DFT results

We ran DFT (PBEsol) on rock-salt CaTe (Fm-3m) (+1% biaxial strain in the (001) plane) and found that its calculated band gap is 1.36 eV. In experiments on unstrained CaTe (Fm-3m), the optical gap is 4.1 eV. When ScMg$_4$ (I4/m, #87) is calculated with vdW-DF-C09, the DOS within ~0.2 eV of E$_F$ is 0.777 states/eV per atom. When NbVB (P3m1, #156) is calculated with r2SCAN meta-GGA, the mean atomic volume is 13.1 Å³ per atom. When magnesium oxide (Fm$\bar{3}$m, #225) (P = 3 GPa) is calculated with DFT (PBE), the elastic modulus C$_{44}$ is 146.7 GPa, the Poisson's ratio from the Hill-averaged bulk and shear moduli is 0.193, the longitudinal sound speed in the polycrystalline material is 9.696 km s⁻¹, the polycrystalline transverse sound velocity is 5.982 km s⁻¹ and the elastic-constant Debye temperature T$_D$ is 931.5 K. As measured, MgO (Fm-3m) at ambient pressure has a longitudinal speed of sound of 9.71 km/s (298 K) and a transverse speed of sound of 5.968 km/s (polycrystal, 99.95% dense, 295 K, ultrasonic interferometry). As measured, MgO (periclase, Fm-3m) at ambient pressure has a C44 of 155 GPa (single crystal, 298 K, adiabatic) and a Debye temperature of 946 K (single crystal). As measured, MgO (rock salt, Fm-3m) at ambient pressure has a Poisson's ratio of 0.18 (293 K). When InBN$_2$ (P$\bar{4}$m2, #115) ((001)-plane biaxial strain: -0.5%) is calculated with DFT (PBEsol), the Voigt–Reuss–Hill shear modulus is 115.3 GPa, the Hill Young's modulus E$_H$ is 295.6 GPa, the elastic modulus C$_{11}$ is 413.0 GPa, the elastic modulus C$_{12}$ is 74.47 GPa and the elastic modulus C$_{13}$ is 157.3 GPa. When AgCuGa (P3m1) is calculated with optB88-vdW, the formation enthalpy is 0.05 eV atom⁻¹. We ran LDA (VWN) on cubic barium fluoride (Fm$\bar{3}$m, #225) (P = 7.5 GPa) and found that its calculated direct band gap is 7.121 eV. Measurements on BaF2 (Fm-3m) at ambient pressure find a smallest direct gap of 11.0 eV (far-UV reflectance). When Sc2BiSb (P4/mmm) is calculated with DFT-LDA, the mean atomic volume is 24.5 Å³ per atom. When NaLiO (F$\bar{4}$3m, #216) is calculated with DFT (PBEsol), the calculated density is 2.225 g/cm^3, the mean nearest-neighbour distance is 2.233 angstrom, the mean interatomic distance between lithium and its 4 nearest neighbouring atoms is 2.233 angstrom and the mean interatomic distance between sodium and its 4 nearest neighbouring atoms is 2.233 angstrom. When Al$_3$N$_2$P (P3m1, #156) (in the Ga$_3$N$_2$P lattice) is calculated with DFT (PBEsol) (remark: doubtful), the phonon-limited basal-plane resistivity at 300 K is 44.79 μΩ-cm, the 300 K lattice-scattering resistivity along c is 58.69 μΩ-cm, the electron-phonon interaction constant lambda is 0.248 and the electron MFP at 300 K is 16.58 nm. We ran r2SCAN meta-GGA on TlYS$_2$ (R$\bar{3}$m, #166) and found that its mean atomic volume is 26.2 Å³ per atom. When InGaN$_2$ (R3m, #160) is calculated with PET-OMAD-S (machine-learned potential), the Voigt–Reuss–Hill shear modulus is 67.88 GPa, the Hill Young's modulus E$_H$ is 176.7 GPa, the elastic modulus C$_{11}$ is 249.2 GPa, the elastic modulus C$_{12}$ is 96.71 GPa, the elastic modulus C$_{13}$ is 85.64 GPa and the elastic modulus C$_{33}$ is 303.5 GPa. When MgZn2O3 (P3m1) (+1% uniaxial strain along [0001]) is calculated with PBE0, the calculated direct band gap is 3.667 eV. As measured, MgZn2O3 (alloy, P63mc) has a band gap of 3.99 eV (film, optical transmission). When NbWMo2 (Cmmm) is calculated with PET-OMat-S (machine-learned potential), the formation enthalpy is -0.05 eV atom⁻¹. When Cs$_4$IBr$_3$ (Im$\bar{3}$m, #229) is calculated with DFT (PBEsol), the bulk modulus B$_0$ is 15 GPa. We ran r2SCAN+D3(BJ) on hexagonal H$_2$CdO$_2$ ((0001)-plane biaxial strain: -1%) and found that its calculated band gap is 2.25 eV. Experimentally, H2CdO2 (P-3m1) has a band gap of 4.45 eV (nanostructure, 40 nm, optical absorption). When TaHfC$_2$ (P4/mmm, #123) is calculated with PET-OMAD-S (machine-learned potential), the Voigt–Reuss–Hill shear modulus is 168.0 GPa, the Hill Young's modulus E$_H$ is 416.8 GPa, the elastic modulus C$_{11}$ is 476.6 GPa, the elastic modulus C$_{12}$ is 224.4 GPa, the elastic modulus C$_{13}$ is 95.38 GPa and the elastic modulus C$_{33}$ is 624.6 GPa. Experimentally, TaHfC2 (alloy, Fm-3m) has a Young's modulus of 549 GPa (95.7% dense). We ran r2SCAN meta-GGA on osbornite (titanium nitride) (+0.8% uniaxial deformation along [111]) and found that its basal-plane ρλ is 5.959 10⁻¹⁶ Ω m², its product of resistivity and electron mean free path along the c direction is 6.131 10⁻¹⁶ Ω m², its elastic strain energy is 0.816 meV atom⁻¹ and its uniaxial stress (+ tensile, − compressive) is 3.465 GPa. We ran DFT (PBEsol) on HfMoCP (P3m1, #156) and found that its DOS within ~0.2 eV of E$_F$ is 0.447 states/eV per atom, its avg. Fermi velocity v$_F$ is 3.198 10⁵ m/s, its Voigt–Reuss–Hill shear modulus is 124.6 GPa, its Hill Young's modulus E$_H$ is 314.8 GPa, its elastic modulus C$_{11}$ is 355.7 GPa and its elastic modulus C$_{12}$ is 133.1 GPa. When A-type lanthanum oxide is calculated with PET-OMAD-S (machine-learned potential) (remark: doubtful: it relaxed to a cell whose proportions differ from the given one's by over 8%), the mean atomic volume is 15.8 Å³ per atom. Measurements on La2O3 (Ia-3) find a volume of 18.62 Å³/atom (diffraction). When Na$_2$HgO$_2$ (I4/mmm, #139) ((001)-plane biaxial strain: -1.5%) is calculated with r2SCAN meta-GGA (remark: doubtful), the direction-averaged hole mass m$_h$ (harmonic mean) is 1.907 m_e. When GaAl$_2$P$_2$Sb (P3m1, #156) is calculated with PET-OMat-S (machine-learned potential), the formation enthalpy is -0.38 eV atom⁻¹. We ran DFT (PBEsol) on half-Heusler ScNiSb (F-43m) (+1% biaxial strain in the (111) plane) and found that its calculated band gap is 0.18 eV. Measurements on unstrained ScNiSb (F-43m) find a band gap of 0.38 eV (Arrhenius fit of resistivity). When anatase TiO2 (I41/amd) (at 7.5 GPa) is calculated with r2SCAN meta-GGA, the calculated band gap is 2.49 eV. In experiments on TiO2 (anatase, I41/amd) at ambient pressure, the band gap is 3.18 eV.